Computed values

DFT (LDA) predicts that Sr$_{2}$ScTaO$_{6}$ [P4/mmm] has an average volume per atom of 12.8 Å^3/atom.

SevenNet-l3i5 (machine-learned potential) predicts that MnGe4Se5 [Immm] has an average volume per atom of 22.3 Å^3/atom.

rVV10 predicts that Y4SeS2 [R-3m] has an average volume per atom of 24.5 Å^3/atom.

DFT-PBEsol predicts that ordered PbHf$_{0.25}$Zr$_{0.75}$S$_{3}$ [Pm] has an average volume per atom of 23.1 Å^3/atom.

DFT-PBEsol predicts that ordered MnAl$_{2.5}$Ga$_{0.5}$ [Pbam] (remark: not the ground state) has an average volume per atom of 13.9 Å^3/atom.

SevenNet-0 (machine-learned potential) gives MoCu$_{3}$RuNi$_{3}$ [Pmm2] an average volume per atom of 12.3 Å^3/atom.

DFT-PBEsol predicts that Sr2NbIrO6 [Fm-3m] has an average volume per atom of 12.5 Å^3/atom.

r2SCAN+D3(BJ) gives C$_{2}$H$_{7}$N$_{3}$O$_{2}$ [P$\bar{1}$] (at 2 GPa) an average volume per atom of 7.1 Å^3/atom. In the lab, C2H7N3O2 (P-1) at ambient pressure shows a volume of 7.98 Å³/atom (293 K, diffraction).

vdW-DF2 gives Cs$_{2}$InF$_{5}$ [P4/mmm] an average volume per atom of 24.8 Å^3/atom.

PET-MAD-S 1.6+D3(BJ) (machine-learned potential) gives Sr$_{2}$TeSe$_{2}$ [I4/mmm] an average volume per atom of 30.0 Å^3/atom.

DFT-PBEsol predicts that ZrIrSi [P$\bar{6}$2m] has an average volume per atom of 15.7 Å^3/atom.

DFT-PBEsol predicts that MoMnCl$_{5}$ [C2/c] has an average volume per atom of 25.6 Å^3/atom.

r2SCAN-L predicts that ceria (ceric oxide) [Fm$\bar{3}$m] has an average volume per atom of 13.5 Å^3/atom. Experiment gives it a volume of 13.19 Å³/atom (295 K, diffraction).

DFT (r2SCAN) predicts that YCrO$_{3}$ (yttrium orthochromite) [Pnma] (+0.8% uniaxial strain along [100]) (remark: not the ground state) has an average volume per atom of 11.0 Å^3/atom.

DFT-PBEsol predicts that Ru$_{4}$Cu [Immm] has an average volume per atom of 13.1 Å^3/atom.

DFT-PBEsol predicts that ordered Cd$_{0.5}$Zn$_{0.5}$GeO$_{2}$ [Cmmm] has an average volume per atom of 12.0 Å^3/atom.

DFT (r2SCAN) gives ordered In$_{0.4}$Ga$_{0.6}$P$_{0.8}$Sb$_{0.2}$ [R3m] an average volume per atom of 24.1 Å^3/atom.

DFT (r2SCAN) gives TiSiGe [P2/c] an average volume per atom of 14.9 Å^3/atom.

DFT-PBEsol gives La$_{2}$PtP$_{2}$ [P6$_{3}$/mmc] an average volume per atom of 23.0 Å^3/atom.

HISS gives fergusonite lanthanum orthoniobate an average volume per atom of 13.7 Å^3/atom. When LaNbO4 (C2/c) is measured, the volume is 13.95 Å³/atom (diffraction).

DFT (r2SCAN) predicts that Pb3SnHgTe5 [R3m] has an average volume per atom of 33.1 Å^3/atom.

PET-OMAD-S (machine-learned potential) predicts that Ni$_{2}$AuSn [Ama2] (at 4 GPa) has an average volume per atom of 14.1 Å^3/atom.

DFT (r2SCAN) gives Cs$_{2}$LaYO$_{4}$ [P2/m] an average volume per atom of 19.9 Å^3/atom.

MACE-MPA-0 (machine-learned potential) gives FeB (iron monoboride) [P$\bar{6}$m2] (+0.75% uniaxial strain along [1-100]) an average volume per atom of 8.3 Å^3/atom. Measurements on unstrained FeB (Pnma) find a volume of 8.23 Å³/atom (300 K, diffraction).